Calculations on Fe4Pd2PtNi (C2/m) with EAM (force field) yield a bulk modulus B of 158 GPa.
With CHGNet 0.3.0 (machine-learned potential), we obtain for Hf2TiO6 (P-3m1) (under 20 GPa) a volume per atom of 9.6 Å^3/atom.
Calculations on delafossite CuInO2 (R-3m) with PET-OMat-S (machine-learned potential) (remark: without LO-TO splitting) yield a top zone-centre optical mode of 626 cm-1. In the lab, it shows a highest zone-centre phonon of 678 cm⁻¹ (3-layer polytype, powder, Raman).
With PET-OMAD-S (machine-learned potential), we obtain for cubic RbCdCl3 (Pm-3m) a volume per atom of 27.7 Å^3/atom. Experiment gives RbCdCl3 (Pnma) a volume of 26.90 Å³/atom (diffraction).
Calculations on K4ZnAsP (R3m) (-1.5% axial strain in the [11-20] direction) with DFT (PBEsol) (remark: doubtful) yield a harmonic average of the effective mass of holes over crystal directions of 2.229 m_e.
Calculations on ThBiTe (P4/nmm) with DFT (r2SCAN) yield an electronic density of states near the Fermi level (within about 0.2 eV) of 0.464 states/eV per atom, a Hill-averaged shear modulus GH of 30.06 GPa, an E_Hill of 78.84 GPa, a C11 of 98.19 GPa, a C12 of 68.40 GPa and a C13 of 43.08 GPa.
With PBE+U, we obtain for EuCa9Zn5As10 (Cm) a largest single-site spin moment (m_max) of 6.740 μ_B.
With DFT (LDA), we obtain for In3SbSeTe5 (Cm) (remark: doubtful) an electronic density of states near the Fermi level (within about 0.2 eV) of 0.226 states/eV per atom.
Calculations on SnSi4Ge5 (Imm2) (+4.5% shear strain between [001] and [100]) with DFT (PBE) yield an elastic strain energy of 8.801 meV/atom and a shear stress of 2.661 GPa.
Calculations on a sheet of Hf4TiSe10 (+1% biaxial strain in its plane) with DFT (r2SCAN) yield an E_vac − E_CBM of 5.36 eV.
With PET-OMAD-S+D3(BJ) (machine-learned potential), we obtain for In2AlAsSb2 (Imm2) a volume per atom of 29.3 Å^3/atom.
With revPBE, we obtain for calcium titanium oxide (Pm-3m) (in the unit cell of PbTiO3) a calculated smallest direct gap of 2.278 eV. In the lab, unstrained CaTiO3 (orthorhombic perovskite, Pnma) shows a smallest direct gap of 3.5 eV (Gamma-Gamma, approximate).
Calculations on VPtSSe3 (Pm) with DFT (PBE) yield a magnetization M of 0.16 μ_B/atom.
Calculations on Ti4C3N (Pm-3m) with DFT (PBEsol) (remark: doubtful: it includes the strain energy of another functional's geometry) yield a formation energy per atom of -1.21 eV per atom.
With DFT (r2SCAN), we obtain for TiW (Cmmm) ((010) biaxial strain, ε = +2%) a volume per atom of 16.3 Å^3/atom.
With DFT (PBE), we obtain for CoAg (P-6m2) (under uniaxial strain of -3% in the [11-20] direction, other dimensions fixed) an electronic density of states near the Fermi level (within about 0.2 eV) of 0.976 states/eV per atom, an average electron speed at the Fermi level of 3.434 10⁵ m/s, a spin polarization near the Fermi level of -70.00 %, a largest single-site spin moment (m_max) of 1.799 μ_B, an elastic strain energy of 10.79 meV/atom and a uniaxial stress (tension positive) of -8.100 GPa.
Calculations on CoSbO4 (I-4m2) with DFT (PBE) yield a volume per atom of 12.0 Å^3/atom.
Calculations on InGaPAs (P3m1) (at 4 GPa) with GFN1-xTB (tight binding) yield a lowest Γ-point phonon frequency excluding acoustic modes (imaginary reported as negative) of 22.11 cm-1.
Calculations on Ni3Cu3Al2 (R-3m) with DFT (PBE) yield a mass density of 7.317 g/cc, a mean distance to the closest neighbouring atom of 2.480 Å, a lattice parameter a of 4.058 Å, a c lattice constant of 20.08 Å and a mean Al-site bond distance (CN = 14) of 2.659 Å.
Calculations on ordered AlTe0.5Se0.375S0.125 (P3m1) ((0001) biaxial strain, ε = -3.6%) with PBE+D3(BJ) yield a calculated band gap Eg of 0.37 eV.
With PET-OMat-S (machine-learned potential), we obtain for V2MnCoAs2 (R3m) ((11-20) biaxial strain, ε = -1.5%) an elastic strain energy of 6.035 meV/atom and an average of the two in-plane principal stresses (tension taken as positive) of -4.744 GPa.
With DFT (PBE), we obtain for PTO (Amm2) ((100) biaxial strain, ε = -1%) a volume per atom of 12.9 Å^3/atom. In the lab, unstrained PbTiO3 (P4mm) shows a volume of 12.63 Å³/atom (diffraction).
With DFT (PBE), we obtain for ZnAl2PbO6 (P-6m2) a volume per atom of 11.9 Å^3/atom.
With DFT (r2SCAN), we obtain for ordered ScTa0.5Nb0.5O4 (P1) a mass density of 5.770 g/cc, a mean distance to the closest neighbouring atom of 1.944 Å, a lattice parameter a of 6.990 Å, a cell parameter along the b axis of 7.086 Å and a c lattice constant of 7.436 Å.
With DFT (r2SCAN), we obtain for Cd2ZnTe3 (I-4m2) (-3% uniaxial strain along [001]) (remark: without LO-TO splitting) a top zone-centre optical mode of 170 cm-1.
Calculations on Ge2Al2O5 (P-3m1) with DFT (LDA) yield a formation energy per atom of -2.06 eV per atom.
With DFT (PBE), we obtain for YSc4N5 (C2/m) (-4.5% biaxial strain in the (010) plane) a volume per atom of 11.4 Å^3/atom.
Calculations on a sheet of GeP (+0.5% biaxial strain in its plane) with DFT (PBEsol) yield a conduction-band effective mass of 0.26 m_e.
Calculations on RbGdSiSe4 (P212121) with PBE+U yield a largest single-site spin moment (m_max) of 6.880 μ_B.
Calculations on ordered Cd0.5Hg0.5Cl2 (P-4m2) with PET-OMat-S+D3(BJ) (machine-learned potential) yield a formation energy per atom of -1.04 eV per atom.
With DFT (LDA), we obtain for PtNi3Ge4 (Pmc21) (+3% axial strain in the [100] direction) a lattice parameter a of 7.111 Å, a cell parameter along the b axis of 5.745 Å, a c lattice constant of 5.354 Å, a mass density of 10.05 g/cc, a mean distance to the closest neighbouring atom of 2.341 Å and a shortest Ge–X distance (X in the first shell) of 2.313 Å.
With PET-OMat-S+D3(BJ) (machine-learned potential), we obtain for CaCu2O2 (I41/amd) (+2% biaxial strain in (001), no Poisson relaxation) an elastic strain energy of 4.803 meV/atom and an average of the two in-plane principal stresses (tension taken as positive) of 2.869 GPa.